First-principles data

| Formula | Space group | lab value | Functional | Remark | Result |
|---|---|---|---|---|---|
| γ-CuCl | - | bulk modulus = 38.1 GPa (powder, high-pressure neutron diffraction) | BEEF-vdW | - | bulk modulus 40 GPa |
| Pb$_3$O$_4$ | P4$_2$/mbc, tetragonal | a = 8.815, c = 6.565 Å (minium) | DFT (r2SCAN) | - | lattice constant c 6.650 Å |
| Ba$_2$HgS$_5$ | Pnma, orthorhombic | - | HSEsol | - | theoretical E$_g$ 2.67 eV |
| orthorhombic CuGeO3 | Pmma | CuGeO3 (dehydrated dioptase type, R-3): band gap = 3.47 eV (powder, 300 K, UV-VIS reflectance) | r²SCANh | - | theoretical min. direct gap 3.58 eV |
| Ga2Sn2S5 | Pna21 | - | rVV10 | - | formation energy per atom -0.65 eV atom⁻¹ |
| CeRhAs | Pnma, orthorhombic | volume = 19.92 Å³/atom (diffraction) | OFR2 | - | average volume per atom 19.7 Å³/atom |
| cubic Co$_3$O$_4$ | - | - | vdW-DF2 | - | theoretical E$_g$ 0.56 eV |
| rock-salt CaS | - | static permittivity = 9.3 | revPBE+D3 | - | ε(0) 11.0 |
| monoclinic CuMnO$_2$ | - | - | BEEF-vdW | - | formation energy per atom -1.29 eV atom⁻¹ |
| antifluorite Mg2Sn | Fm-3m | a = 6.763 Å (fluorite type) | revPBE+D3 | - | unit-cell parameter a 6.672 Å |
| wurtz-stannite Cu$_2$MgSiS$_4$ | - | - | DFT (LDA) | - | formation energy per atom -0.78 eV atom⁻¹ |
| Ti$_2$GeC MAX phase | P6$_3$/mmc, hexagonal | bulk modulus = 211 GPa (298 K, compression) | DFT-PBEsol | - | bulk modulus 169 GPa |
| orthorhombic Bi$_2$S$_3$ | - | electronic permittivity = 10.9 (orthorhombic) | revPBE | it relaxed far from the starting structure | high-frequency relative permittivity 7.13 |
| ErPO4 | I41/amd | volume = 11.73 Å³/atom (diffraction) | MS2 | - | average volume per atom 11.6 Å³/atom |
| CePt | Cmcm, orthorhombic | volume = 23.78 Å³/atom (diffraction) | rVV10 | - | average volume per atom 24.6 Å³/atom |
| baryte (BaSO$_4$) | - | - | DFT (r2SCAN) | - | C$_{33}$ 109 GPa; C$_{44}$ 7.2 GPa; C$_{66}$ 25.1 GPa |